DFT results

Within HSE, RhNiCsCl$_6$ (space group P-31m) ([11-20]–[1-100] shear strain: +3%) is found to have a highest spin magnetic moment among all atomic sites of 1.510 Bohr magnetons.

Within HSE, CrMn$_2$ZnO$_6$ (space group R3) is found to have a highest spin magnetic moment among all atomic sites of 3.600 Bohr magnetons.

Within HSE, LiLa2RuO6 (space group P21/c) is found to have a highest spin magnetic moment among all atomic sites of 2.125 Bohr magnetons and a median energy of optical transitions of 8.424 eV. Experiment gives it an ordered moment of 2.2 μB (powder, for Ru, neutron diffraction).

Cr$_3$Cu$_2$SbSe$_8$ (space group R-3m) (parallel magnetic moments) was studied in WC, where its highest spin magnetic moment among all atomic sites equals 2.618 Bohr magnetons.

Within mBEEF, VCsSe$_2$ (space group C2/c) (ferromagnetic configuration) is found to have a highest spin magnetic moment among all atomic sites of 2.016 Bohr magnetons.

C$_{14}$H$_8$Fe$_2$N$_6$O$_4$S$_4$ (space group P-1) (pressure: 2 GPa) was studied in LDA, where its highest spin magnetic moment among all atomic sites equals 1.603 Bohr magnetons.

Within rev-vdW-DF2, gamma-manganese monosulfide (space group P6$_3$mc) (moments alternating up-down-up-down) is found to have a highest spin magnetic moment among all atomic sites of 4.135 Bohr magnetons and a ΔE vs. the calculation with initially parallel spins of -209.1 meV per Mn atom. In experiments on MnS (wurtzite, P63mc), the ordered moment is 5 μB (for Mn).

AlFeSrSe$_4$ (space group P4/nbm) was studied in r²SCAN, where its highest spin magnetic moment among all atomic sites equals 3.755 Bohr magnetons.